Computed values

Q: What does DD-RSH-CAM give for GaBAl₄N₆ [Cm]?
A: The theoretical E_gap is 5.20 eV.

Task: estimate the BEEF-vdW result for PdLaP [I4₁md].
Answer: theoretical E_gap 0.00 eV

Q: What does DD-RSH-CAM give for Zn₂ScSbO₆ [R3] (+3.6% uniaxial strain along [0001], other dimensions held)?
A: The theoretical E_gap is 5.62 eV.

Task: estimate the WC result for orthorhombic zinc monoarsenide.
Answer: theoretical E_gap 0.27 eV
Measurements on it find a band gap of 0.9 eV (diffuse reflectance).